Calculated properties

Crystal, Space group, System, Method, Remark, Volume [Å³ per atom], experiment
Ru₂Co₃Ag₃, Pmm2, -, SevenNet-l3i5 (machine-learned potential), -, 14, -
bcc Co, -, -, EAM (force field), -, 11, "Co (Fm-3m): volume 11.13 Å³/atom (291 K, diffraction)"
Al₅N₂P₂As, I-4m2, -, r²SCAN, -, 16, -
ZrTiCo₂, Fm-3m, under biaxial strain of -2.4% in the (111) plane, PET-OMat-S (machine-learned potential), -, 15, -
Mg₂Sn₄CN, P-3m1, -, r²SCAN, -, 19, -
Nb3Si4C7, R3m, -, GGA-PBEsol, -, 12, -
ZrMo₂O₈, C2/m, -0.8% axial strain in the [001] direction, PET-MAD-S 1.6+D3(BJ) (machine-learned potential), -, 15, unstrained ZrMo2O8 (C2/c): volume 13.00 Å³/atom (diffraction)
C8H8I4, P21/c, +2% uniaxial strain along [010], PET-OMAD-S+D3(BJ) (machine-learned potential), -, 14, -
Ti₂CuAl₂, R3m, +1% axial strain in the [0001] direction, EAM (force field), -, 16, -
InB₃PBi₃, Pmm2, -, GGA-PBEsol, -, 21, -
SiO₂, P2₁/c, under biaxial strain of -1% in the (001) plane, GGA-PBEsol, -, 16, unstrained SiO2 (P3221): volume 12.56 Å³/atom (diffraction)
Ti3Ir2NiIn2Si, Amm2, Pm order with 30% unlike pairs, GGA-PBEsol, -, 15, -
Sc₂TaFe, Imm2, -, PET-OMat-S (machine-learned potential), -, 18, -
La₂Hf₂O₅Se₂, I4/mmm, -, MACE-MPA-0+D3(BJ) (machine-learned potential), -, 18, -
Rb₂HCl, P4/mmm, -, rVV10, -, 32, -
CsMg₄SbAs₂, P4/mmm, under biaxial strain of -1% in the (100) plane, HSE06, -, 28, -
V₃Al, P4/mmm, -, MACE-MPA-0 (machine-learned potential), -, 14, -
SrGa2P2, P63/mmc, -, optB88-vdW, -, 23, -
Sc3RuCo2Ga3, P-62m, -, r²SCAN, doubtful, 16, -
C₆H₉N₅Pd, P-1, under 2 GPa, HSE06+D3(BJ), -, 9, "C6H9N5Pd (P-1) at ambient pressure: volume 10.02 Å³/atom (150 K, diffraction)"
NbPt4Se8Te2, P3m1, at 0.5 GPa, r2SCAN+D3(BJ), -, 22, -
Kr, Fm-3m, -, HSE06+D3, -, 55, -
MgPd₅Sn, P4/mmm, -, GGA-PBEsol, -, 17, -
V2PdAsS4, P312, -, r²SCAN, -, 16, -